First-principles data

r2SCAN, quasi-harmonic to first order predicts that cubic Mg$_{3}$ZnSe$_{4}$ in P$\bar{4}$3m has an average linear CTE at room temperature (r2SCAN) of 6.5 ×10⁻⁶ K⁻¹, a r²SCAN mean coefficient of linear thermal expansion (CLTE) between 300 and 1000 K of 7.3 ×10⁻⁶ K⁻¹, an average Grüneisen parameter at room temperature (r2SCAN) of 0.68 and a r2SCAN thermal pressure coefficient at room temperature of 1.02 MPa/K.
r2SCAN, quasi-harmonic to first order predicts that Cu3Au-type MnNi$_{3}$ has an average linear CTE at room temperature (r2SCAN) of 11.3 ×10⁻⁶ K⁻¹, a r²SCAN mean coefficient of linear thermal expansion (CLTE) between 300 and 1000 K of 12.1 ×10⁻⁶ K⁻¹, an average Grüneisen parameter at room temperature (r2SCAN) of 1.82 and a r2SCAN thermal pressure coefficient at room temperature of 6.23 MPa/K.
r2SCAN, quasi-harmonic to first order predicts that cubic MnNi$_{4}$Al$_{3}$ in Im$\bar{3}$m has an average linear CTE at room temperature (r2SCAN) of 11.5 ×10⁻⁶ K⁻¹, a r²SCAN mean coefficient of linear thermal expansion (CLTE) between 300 and 1000 K of 12.4 ×10⁻⁶ K⁻¹, an average Grüneisen parameter at room temperature (r2SCAN) of 1.80 and a r2SCAN thermal pressure coefficient at room temperature of 5.69 MPa/K.
r2SCAN, quasi-harmonic to first order gives La4CoNi in P21/m an average linear CTE at room temperature (r2SCAN) of 7.2 ×10⁻⁶ K⁻¹, a r²SCAN mean coefficient of linear thermal expansion (CLTE) between 300 and 1000 K of 7.5 ×10⁻⁶ K⁻¹, an average Grüneisen parameter at room temperature (r2SCAN) of 0.59 and a r2SCAN thermal pressure coefficient at room temperature of 0.84 MPa/K.
r2SCAN, quasi-harmonic to first order gives monoclinic HfZr$_{4}$N$_{4}$ in C2/m an average linear CTE at room temperature (r2SCAN) of 6.3 ×10⁻⁶ K⁻¹, a r²SCAN mean coefficient of linear thermal expansion (CLTE) between 300 and 1000 K of 7.4 ×10⁻⁶ K⁻¹, an average Grüneisen parameter at room temperature (r2SCAN) of 1.61 and a r2SCAN thermal pressure coefficient at room temperature of 4.11 MPa/K.
r2SCAN, quasi-harmonic to first order gives Co13Ni16 in I-43m an average linear CTE at room temperature (r2SCAN) of 11.4 ×10⁻⁶ K⁻¹, a r²SCAN mean coefficient of linear thermal expansion (CLTE) between 300 and 1000 K of 12.1 ×10⁻⁶ K⁻¹, an average Grüneisen parameter at room temperature (r2SCAN) of 1.99 and a r2SCAN thermal pressure coefficient at room temperature of 7.15 MPa/K.
r2SCAN, quasi-harmonic to first order predicts that Ni2SbTe in P-6m2 has an average linear CTE at room temperature (r2SCAN) of 14.55 ×10⁻⁶ K⁻¹, a r2SCAN thermal pressure coefficient at room temperature of 4.81 MPa/K, a r2SCAN lattice thermal expansion coefficient (1/a)(da/dT) at room temperature of 14.3 ×10⁻⁶ K⁻¹, a r2SCAN lattice thermal expansion coefficient (1/b)(db/dT) at room temperature of 14.3 ×10⁻⁶ K⁻¹ and an α$_{c}$ (300 K, r²SCAN) of 15.0 ×10⁻⁶ K⁻¹.
r2SCAN, quasi-harmonic to first order gives orthorhombic Y$_{3}$GaO$_{6}$ in Cmc2$_{1}$ an average linear CTE at room temperature (r2SCAN) of 8.5 ×10⁻⁶ K⁻¹, a r²SCAN mean coefficient of linear thermal expansion (CLTE) between 300 and 1000 K of 9.8 ×10⁻⁶ K⁻¹, an average Grüneisen parameter at room temperature (r2SCAN) of 1.52 and a r2SCAN thermal pressure coefficient at room temperature of 3.73 MPa/K. Experimentally, Y3GaO6 (Cmc21) has a linear thermal expansion coefficient of 10.7 10⁻⁶/K (polycrystal, 69.98% dense, 295 to 1273 K, dilatometry).
r2SCAN, quasi-harmonic to first order predicts that orthorhombic Sc$_{2}$Ni$_{3}$ in Cmce has an average linear CTE at room temperature (r2SCAN) of 11.77 ×10⁻⁶ K⁻¹, a r²SCAN mean coefficient of linear thermal expansion (CLTE) between 300 and 1000 K of 12.5 ×10⁻⁶ K⁻¹, an average Grüneisen parameter at room temperature (r2SCAN) of 1.69 and a r2SCAN thermal pressure coefficient at room temperature of 4.46 MPa/K.
r2SCAN, quasi-harmonic to first order gives rock-salt yttrium(III) nitride an average linear CTE at room temperature (r2SCAN) of 8.5 ×10⁻⁶ K⁻¹, a r²SCAN mean coefficient of linear thermal expansion (CLTE) between 300 and 1000 K of 9.4 ×10⁻⁶ K⁻¹, an average Grüneisen parameter at room temperature (r2SCAN) of 1.81 and a r2SCAN thermal pressure coefficient at room temperature of 4.24 MPa/K.
r2SCAN, quasi-harmonic to first order predicts that rhombohedral Fe$_{5}$Co$_{2}$ in R$\bar{3}$m has an average linear CTE at room temperature (r2SCAN) of 9.2 ×10⁻⁶ K⁻¹, a r²SCAN mean coefficient of linear thermal expansion (CLTE) between 300 and 1000 K of 9.9 ×10⁻⁶ K⁻¹, an average Grüneisen parameter at room temperature (r2SCAN) of 1.62 and a r2SCAN thermal pressure coefficient at room temperature of 5.27 MPa/K.
r2SCAN, quasi-harmonic to first order predicts that monoclinic HfNF in P2$_{1}$/c has an average linear CTE at room temperature (r2SCAN) of 8.3 ×10⁻⁶ K⁻¹, an average Grüneisen parameter at room temperature (r2SCAN) of 1.38, a r2SCAN thermal pressure coefficient at room temperature of 3.59 MPa/K, a r2SCAN lattice thermal expansion coefficient (1/a)(da/dT) at room temperature of -3.2 ×10⁻⁶ K⁻¹, a r2SCAN lattice thermal expansion coefficient (1/b)(db/dT) at room temperature of 10.9 ×10⁻⁶ K⁻¹ and an α$_{c}$ (300 K, r²SCAN) of 10.0 ×10⁻⁶ K⁻¹.
r2SCAN, quasi-harmonic to first order gives AuCu3-type LaPd$_{3}$ an average linear CTE at room temperature (r2SCAN) of 14.6 ×10⁻⁶ K⁻¹, a r²SCAN mean coefficient of linear thermal expansion (CLTE) between 300 and 1000 K of 14.9 ×10⁻⁶ K⁻¹, an average Grüneisen parameter at room temperature (r2SCAN) of 2.33 and a r2SCAN thermal pressure coefficient at room temperature of 5.11 MPa/K.
r2SCAN, quasi-harmonic to first order predicts that orthorhombic NaGe$_{2}$N$_{3}$ in Cmc2$_{1}$ has an average linear CTE at room temperature (r2SCAN) of 5.5 ×10⁻⁶ K⁻¹, a r²SCAN mean coefficient of linear thermal expansion (CLTE) between 300 and 1000 K of 7.1 ×10⁻⁶ K⁻¹, an average Grüneisen parameter at room temperature (r2SCAN) of 1.02 and a r2SCAN thermal pressure coefficient at room temperature of 2.45 MPa/K.
r2SCAN, quasi-harmonic to first order predicts that Ge4Ni6Tb in #187 has an average linear CTE at room temperature (r2SCAN) of 11.7 ×10⁻⁶ K⁻¹, a r²SCAN mean coefficient of linear thermal expansion (CLTE) between 300 and 1000 K of 12.4 ×10⁻⁶ K⁻¹, an average Grüneisen parameter at room temperature (r2SCAN) of 1.94 and a r2SCAN thermal pressure coefficient at room temperature of 5.65 MPa/K.
r2SCAN, quasi-harmonic to first order gives titanium(IV) oxide-II in Pbcn an average linear CTE at room temperature (r2SCAN) of 6.4 ×10⁻⁶ K⁻¹, a r²SCAN mean coefficient of linear thermal expansion (CLTE) between 300 and 1000 K of 7.8 ×10⁻⁶ K⁻¹, an average Grüneisen parameter at room temperature (r2SCAN) of 1.43 and a r2SCAN thermal pressure coefficient at room temperature of 4.28 MPa/K. In experiments on TiO2 (phase not stated), the linear thermal expansion coefficient is 9 10⁻⁶/K (ceramic, commercial substrate) and the Grüneisen parameter is 1.28.
r2SCAN, quasi-harmonic to first order predicts that LaIr6B4 in P6/mmm has an average linear CTE at room temperature (r2SCAN) of 6.1 ×10⁻⁶ K⁻¹, a r²SCAN mean coefficient of linear thermal expansion (CLTE) between 300 and 1000 K of 7.0 ×10⁻⁶ K⁻¹, an average Grüneisen parameter at room temperature (r2SCAN) of 1.81 and a r2SCAN thermal pressure coefficient at room temperature of 4.34 MPa/K.
r2SCAN, quasi-harmonic to first order predicts that cubic Ca$_{4}$Al$_{6}$O$_{13}$ (C4A3) in I$\bar{4}$3m has an average linear CTE at room temperature (r2SCAN) of 1.5 ×10⁻⁶ K⁻¹, a r²SCAN mean coefficient of linear thermal expansion (CLTE) between 300 and 1000 K of 3.1 ×10⁻⁶ K⁻¹, an average Grüneisen parameter at room temperature (r2SCAN) of 0.23 and a r2SCAN thermal pressure coefficient at room temperature of 0.45 MPa/K.
r2SCAN, quasi-harmonic to first order gives MgVO3 in Cmcm an average linear CTE at room temperature (r2SCAN) of 1.4 ×10⁻⁶ K⁻¹, a r²SCAN mean coefficient of linear thermal expansion (CLTE) between 300 and 1000 K of 3.1 ×10⁻⁶ K⁻¹, an average Grüneisen parameter at room temperature (r2SCAN) of 0.23 and a r2SCAN thermal pressure coefficient at room temperature of 0.49 MPa/K.
r2SCAN, quasi-harmonic to first order predicts that triclinic CeHf$_{3}$O$_{8}$ in P1 has an average linear CTE at room temperature (r2SCAN) of 7.5 ×10⁻⁶ K⁻¹, a r²SCAN mean coefficient of linear thermal expansion (CLTE) between 300 and 1000 K of 8.7 ×10⁻⁶ K⁻¹, an average Grüneisen parameter at room temperature (r2SCAN) of 1.67, a r2SCAN thermal pressure coefficient at room temperature of 4.55 MPa/K, a r2SCAN lattice thermal expansion coefficient (1/a)(da/dT) at room temperature of 6.3 ×10⁻⁶ K⁻¹ and a r2SCAN lattice thermal expansion coefficient (1/b)(db/dT) at room temperature of 7.3 ×10⁻⁶ K⁻¹.
r2SCAN, quasi-harmonic to first order predicts that L12 YAl3 in Pm-3m has an average linear CTE at room temperature (r2SCAN) of 13.9 ×10⁻⁶ K⁻¹, a r²SCAN mean coefficient of linear thermal expansion (CLTE) between 300 and 1000 K of 14.9 ×10⁻⁶ K⁻¹, an average Grüneisen parameter at room temperature (r2SCAN) of 1.681 and a r2SCAN thermal pressure coefficient at room temperature of 3.33 MPa/K.
r2SCAN, quasi-harmonic to first order predicts that tetragonal Zr$_{2}$CuSb$_{3}$ in P$\bar{4}$m2 has an average linear CTE at room temperature (r2SCAN) of 11.4 ×10⁻⁶ K⁻¹, a r²SCAN mean coefficient of linear thermal expansion (CLTE) between 300 and 1000 K of 11.6 ×10⁻⁶ K⁻¹, an average Grüneisen parameter at room temperature (r2SCAN) of 1.80 and a r2SCAN thermal pressure coefficient at room temperature of 3.28 MPa/K.
r2SCAN, quasi-harmonic to first order predicts that Cr2GaC in P63/mmc has an average linear CTE at room temperature (r2SCAN) of 10.0 ×10⁻⁶ K⁻¹, a r²SCAN mean coefficient of linear thermal expansion (CLTE) between 300 and 1000 K of 11.13 ×10⁻⁶ K⁻¹, an average Grüneisen parameter at room temperature (r2SCAN) of 1.48 and a r2SCAN thermal pressure coefficient at room temperature of 4.20 MPa/K.
r2SCAN, quasi-harmonic to first order gives orthorhombic Fe$_{5}$Ga$_{3}$Ge$_{2}$ in Cmcm an average linear CTE at room temperature (r2SCAN) of 14.4 ×10⁻⁶ K⁻¹, a r²SCAN mean coefficient of linear thermal expansion (CLTE) between 300 and 1000 K of 15.0 ×10⁻⁶ K⁻¹, an average Grüneisen parameter at room temperature (r2SCAN) of 1.81 and a r2SCAN thermal pressure coefficient at room temperature of 5.12 MPa/K.